Simulation summary

LiFeSiO4 in Pc, No. 7 by r2SCAN+U+rVV10 → volume 11.9 Å³ per atom
KBF4 in I41/a, No. 88 by DFT (PBE) → volume 14.6 Å³ per atom [observed: KBF4 (Pnma): volume = 11.61 Å³/atom (diffraction)]